{"compound": "monoclinic Nb6C5", "space_group": "C2/m", "experiment": "Nb6C5 (phase not stated): band gap 0 eV (a metal, no gap)", "method": "HSE06 hybrid DFT", "theoretical VBM–CBM gap [eV]": 0.00}
{"compound": "Sn2Si2Ge", "space_group": "R3m, no. 160", "system": "uniaxial strain ε = -1.6% along [0001]", "method": "OFR2", "theoretical VBM–CBM gap [eV]": 0.00}
{"compound": "CdI2-type GeI2", "space_group": "P-3m1", "experiment": "band gap 2.59 eV (optical measurement)", "method": "HSE06 hybrid DFT", "theoretical VBM–CBM gap [eV]": 2.59}
{"compound": "Al5C3N", "space_group": "P6_3mc, no. 186", "system": "ε_biax = +1.5% in the (10-10) plane", "experiment": "unstrained Al5C3N (alloy, P63/mmc): band gap 2.2 eV", "method": "GW (G0W0 from PBEsol)", "theoretical VBM–CBM gap [eV]": 1.47}
{"compound": "ScPtCd", "space_group": "I4mm, no. 107", "system": "lattice fixed to that of ScPtAu", "method": "DFT (PBEsol)", "theoretical VBM–CBM gap [eV]": 0.00}
{"compound": "In8SnPb", "space_group": "C2/m, no. 12", "method": "r2SCAN meta-GGA", "theoretical VBM–CBM gap [eV]": 0.00}
{"compound": "CsK2Ag3Sb2", "space_group": "R-3m, no. 166", "system": "lattice fixed to that of RbK2Ag3Sb2", "method": "HSE06 hybrid DFT", "theoretical VBM–CBM gap [eV]": 1.59}
{"compound": "Hf2CoN", "space_group": "Cmcm", "system": "-0.8% uniaxial strain along [010]", "method": "rVV10", "theoretical VBM–CBM gap [eV]": 0.00}
{"compound": "CsLiTeBr4Cl2", "space_group": "C2", "method": "GW (G0W0 from HSE06)", "theoretical VBM–CBM gap [eV]": 4.67}
{"compound": "Na2GeN2", "space_group": "I4/mmm", "method": "HSE06 hybrid DFT", "theoretical VBM–CBM gap [eV]": 1.47}
{"compound": "AlNiF6", "space_group": "R-3, no. 148", "method": "HSE06 hybrid DFT", "theoretical VBM–CBM gap [eV]": 3.38}
{"compound": "Sn2Ge2SSe3", "space_group": "Pm, no. 6", "method": "r2SCAN meta-GGA", "theoretical VBM–CBM gap [eV]": 0.92}